In the lab, CdS (F-43m) shows a highest zone-centre phonon of 246 cm⁻¹ (film, 4.1 nm, 100 K, in situ resonant Raman). When greenockite (CdS) (+1.5% shear strain between [0001] and [1-100]) is calculated with DFT-r2SCAN (remark: without LO-TO splitting), the highest Γ-point phonon frequency is 297 cm⁻¹.